Calculated properties

| crystal | symmetry | functional | remark | energy of formation [eV per atom] | experiment |
|---|---|---|---|---|---|
| As10Te3 | R-3m | rev-vdW-DF2 | - | 0.0 | - |
| AlCr6P | Pm-3, #200 | r²SCAN+rVV10 | - | -0.1 | - |
| Pd3Hf | Pm-3m, #221 | MACE-MPA-0 (machine-learned potential) | - | -0.9 | Pd3Hf (P63/mmc): formation enthalpy = -354 kJ/mol, or -0.917 eV per atom |
| Nb2La2CaO9 | I4/mmm, #139 | DFT-PBEsol | - | -3.2 | - |
| C18H15IF3NO | P1, #1 | rVV10 | doubtful: the cell isn't fully relaxed | -0.3 | - |
| W2NbTa3C3 | P3m1, #156 | DFT (LDA) | doubtful: it includes the strain energy of another functional's geometry | -0.5 | - |
| Ru3CuGa4 | R-3m | SevenNet-l3i5 (machine-learned potential) | - | -0.3 | - |
| Al4N2PAs | Cm, #8 | DFT (r2SCAN) | - | -0.8 | - |
| ordered Ga0.875Al0.125Te0.25Se0.75 | P3m1, #156 | PET-MAD-S 1.6+D3(BJ) (machine-learned potential) | - | -0.6 | - |
| HgN3 | P21/c, #14 | vdW-DF-cx | - | 0.4 | formation enthalpy = 0.7697 eV/atom (298 K) |
| cubic CdRbF3 | - | DFT-PBEsol | - | -2.4 | - |
| RuNiF6 | P312, #149 | DFT (LDA) | doubtful: it includes the strain energy of another functional's geometry | -1.9 | - |
| ZnCo2Sc3 | P4/mmm, #123 | DFT-PBEsol | not the ground state; doubtful | -0.4 | - |
| WPt4Ag3 | I4/mmm | DFT (r2SCAN) | - | 0.0 | - |
| Au3AgSn4 | R3 | DFT (LDA) | - | -0.1 | - |
| PbCd2 | Fm-3m, #225 | PET-OMat-S (machine-learned potential) | - | 0.2 | - |
| Cr6N | P-31m, #162 | RPA@PBEsol | doubtful: it includes the strain energy of another functional's geometry | 0.0 | - |
| Y4CSeS | Imma | WC | doubtful: it includes the strain energy of another functional's geometry | -1.4 | - |
| PtPd2Sc3Li3Si3 | Imm2, #44 | PET-OMAD-S (machine-learned potential) | - | -0.8 | - |
| CrZr2HfN4 | C2, #5 | MACE-MPA-0 (machine-learned potential) | - | -1.4 | - |
| NiTa | Pnma, #62 | BEEF-vdW | - | -0.2 | - |
| AlB3N4 | Imm2 | PET-MAD-S 1.6+D3(BJ) (machine-learned potential) | - | -1.0 | - |
| ordered AlAs0.4Sb0.6 | R-3m, #166 | PET-OMAD-S (machine-learned potential) | - | -0.1 | - |
| Ni3PtS6 | R32, #155 | DFT (r2SCAN) | - | -0.4 | - |